First-principles data

Q: What does SG4 give for ordered Ta₀.₅Nb₁.₅C [Pmn2₁, orthorhombic]?
A: The computed band gap E_g is 0.0 eV.

Q: What does r²SCAN give for the (101) facet of FeMn₂B₂ [P4/mbm, tetragonal] (6.4 Å film)?
A: The computed band gap E_g is 0.0 eV.

Q: What does HSE06 give for the (010) facet of Au₂RbPSe₄ [I222, orthorhombic] (16.0 Å film)?
A: The computed band gap E_g is 2.5 eV.

Q: What does LDA give for VPd5 [Cmmm]?
A: The computed band gap E_g is 0.0 eV.

Q: What does HSE12 give for a sheet of SiP [R3m] (1 layer)?
A: The computed band gap E_g is 2.4 eV.
Experimentally, bulk SiP (Cmc21) has a band gap of 1.71 eV.

Q: What does HSE06 give for the (100) surface of Ba4PBiO [I4mm] (7.7 Å film)?
A: The computed band gap E_g is 0.0 eV.

Task: estimate the HSE06 result for Bi₃SrBa₃LiO₁₂ [R3̄m, rhombohedral].
Answer: computed band gap E_g 2.1 eV

Q: What does SCAN give for the (100) facet of NaRbO [P4/nmm, tetragonal] (8.1 Å film)?
A: The computed band gap E_g is 1.0 eV.

Task: estimate the HSE03 result for the (110) facet of Ag₂Ca₃Ba₂ [C2/m, monoclinic] (8.4 Å film).
Answer: computed band gap E_g 0.0 eV

Q: What does sX-LDA give for a thin (100)-oriented layer of BeCN₂ (about 9 Å thick (on the ordered crystal's own axes))?
A: The computed band gap E_g is 4.9 eV.

Task: estimate the PBEsol result for the (0001) facet of α-quartz SiO₂ (5.5 Å film).
Answer: computed band gap E_g 3.5 eV
As measured, bulk SiO2 (quartz, P3121) has a band gap of 9.0 eV (approximate).

Task: estimate the HSE06 result for a thin (100)-oriented layer of Sn₂AuPtSr (about 9 Å thick (on the ordered crystal's own axes), with In for the outermost Sn).
Answer: computed band gap E_g 0.0 eV

Task: estimate the HSE06 result for PbSn₃ [I4̄2d, tetragonal].
Answer: computed band gap E_g 0.0 eV

Q: What does PBEsol give for the (100) facet of OsSbTe [P2₁/c, monoclinic] (12.1 Å film)?
A: The computed band gap E_g is 0.2 eV.

Task: estimate the sX-LDA result for the (001) facet of ZrRb₂Cl₂I₄ [C2/m, monoclinic] (6.4 Å film).
Answer: computed band gap E_g 2.6 eV

Task: estimate the HISS result for the (10-10) surface of Ca6AuSb2 [P-62m] (21.3 Å film).
Answer: computed band gap E_g 0.0 eV

Task: estimate the HSE06 result for Ag₂Mg₄Ca [P4₂/mnm, tetragonal].
Answer: computed band gap E_g 0.0 eV

Q: What does r²SCAN give for ordered La₂PtPdAs₀.₅P₁.₅ [Imm2, orthorhombic]?
A: The computed band gap E_g is 0.0 eV.

Q: What does LDA give for the (100) facet of Bi₂CdCa₂ [Cmc2₁, orthorhombic] (4.7 Å film)?
A: The computed band gap E_g is 0.6 eV.

Q: What does r²SCAN give for KTiPSe5 [C2/m]?
A: The computed band gap E_g is 1.1 eV.

Q: What does HSE06 give for the (010) facet of ordered AgTe₀.₅S₁.₅ [Cc, monoclinic] (11.4 Å film)?
A: The computed band gap E_g is 2.5 eV.

Q: What does r2SCAN+D3(BJ)-ATM give for the (010) surface of Cd3HgO4 [Pmn21] (12.7 Å film)?
A: The computed band gap E_g is 0.3 eV.

Q: What does LDA give for GaInTe₃ [Cmc2₁, orthorhombic]?
A: The computed band gap E_g is 0.3 eV.

Q: What does HSE06 give for CuKCsBrCl₆ [I4̄m2, tetragonal]?
A: The computed band gap E_g is 1.5 eV.

Q: What does HISS give for the (110) facet of Ag₂Pd₅ [C2/c, monoclinic] (9.0 Å film)?
A: The computed band gap E_g is 0.0 eV.

Task: estimate the optPBE-vdW result for the (101̄0) facet of InCu₄Mn [P6₃mc, hexagonal] (12.7 Å film).
Answer: computed band gap E_g 0.0 eV

Q: What does HSE06+D3 give for ordered ScSbS₁.₅Te₁.₅ [Pm, monoclinic]?
A: The computed band gap E_g is 0.6 eV.

Q: What does HSE12s give for a (100) film of CoSn2 (about 13 Å thick, with Zr for the outermost Sn)?
A: The computed band gap E_g is 0.0 eV.

Q: What does r²SCAN give for the (100) facet of CdSeO₄ [Pmn2₁, orthorhombic] (13.1 Å film)?
A: The computed band gap E_g is 2.8 eV.

Q: What does LDA (VWN) give for ordered GeS₀.₅Se₁.₅ [P1̄, triclinic]?
A: The computed band gap E_g is 0.0 eV.

Task: estimate the HSE06 result for Ta2MoWSi2C6 [Cm].
Answer: computed band gap E_g 0.0 eV

Task: estimate the r2SCAN+D4 result for the (0001) facet of Cu₃Si₂ [R3̄m, rhombohedral] (9.8 Å film).
Answer: computed band gap E_g 0.0 eV